Calculated properties

SnGe₃Se₈ (space group No. 81) by HSE06 => computed Eg^dir 2.306 eV
SiO₂ (space group No. 5), -2.4% biaxial strain in (010), no Poisson relaxation by HSE06 => computed Eg^dir 7.593 eV; vs experiment: unstrained SiO2 (P42/mnm): optical gap = 8.75 eV (single crystal, 290 K, optical absorption threshold)
Ba₂AuN (barium gold nitride) (space group No. 160) by DD-PBE0 => computed Eg^dir 1.347 eV
InGaAl2Sb4 (space group P-4m2), at 2 GPa by TASK => computed Eg^dir 1.391 eV
SrAcAlO₄ (strontium actinium aluminum oxide) (space group No. 107) by HSE06 => computed Eg^dir 4.873 eV
YK₂BiSeS₃ (space group No. 6), same cell size and shape as YTl₂BiSeS₃ by HSE06 => computed Eg^dir 2.893 eV
LiSr2AgSb2 (space group P-6m2) by HSEsol => computed Eg^dir 1.184 eV
SrCaMgAsP (space group Cmc21) by HSE06 => computed Eg^dir 1.985 eV
CdIn₄P₄Se (space group No. 160), +1.2% shear, axes [11̄00] and [112̄0] by GW (G0W0@r²SCAN) => computed Eg^dir 1.188 eV
cinnabar-phase CdTe by HSE06 => computed Eg^dir 0.948 eV; vs experiment: CdTe (zinc blende, F-43m): band gap = 1.5 eV
PtP₂ (platinum phosphide) (space group No. 15) by TPSS (remark: doubtful: the gap is so narrow that the bands may be crossed or inverted) => computed Eg^dir 0.256 eV
3R-AgInO₂, ε_biax = -0.8% in the (112̄0) plane by PBEsol+D3(BJ) => computed Eg^dir 1.018 eV; vs experiment: unstrained AgInO2 (3-layer polytype, R-3m): smallest direct gap = 3.0 eV (powder, diffuse reflectance)
Sr₂GeSe₄ (space group No. 40), ε_biax = -0.75% in the (001) plane by r²SCANh => computed Eg^dir 2.714 eV; vs experiment: unstrained Sr2GeSe4 (Ama2): band gap = 2.0 eV (optical)
InSb₃SeTe₅ (space group No. 6) by r²SCAN+D3(BJ) (remark: doubtful: the gap is so narrow that the bands may be crossed or inverted) => computed Eg^dir 0.653 eV
InGaAl2N4 (space group C2/m) by GW (G0W0@HSE06) => computed Eg^dir 3.751 eV
Sr₃Y₂O₆ (strontium yttrium oxide) (space group No. 139), same cell size and shape as Sr₃Sc₂O₆ by HISS+SOC => computed Eg^dir 5.484 eV
RbNaOsO₄ (rubidium sodium osmium oxide) (space group No. 82) by DD-r²SCANH => computed Eg^dir 5.138 eV
InGa₃Al₄Sb₈ (indium gallium aluminum antimonide) (space group No. 160) by HSE06 => computed Eg^dir 0.865 eV, hole eff. mass (directional harmonic avg.) 0.196 m_e
SeO2 (space group Ima2) by ωB97X => computed Eg^dir 9.159 eV
Zn3Cd2In2S8 (space group F222) by PBEsol => computed Eg^dir 1.273 eV
In2SSe2 (space group Cm) by HSE06 => computed Eg^dir 1.255 eV
SrCu₂O₂ (strontium copper oxide) (space group No. 141), uniaxial strain ∥ [001]: +2%, transverse dimensions constant by HSE06 => computed Eg^dir 3.211 eV; vs experiment: unstrained SrCu2O2 (I41/amd): band gap = 3.34 eV (polycrystal, spectroscopic ellipsometry)
Li2Sr2BrCl5 (space group P1) by PBEsol => computed Eg^dir 4.936 eV
Cu₂MgSnSe₄ (copper magnesium tin selenide) (space group No. 121) by HSE06 => computed Eg^dir 0.960 eV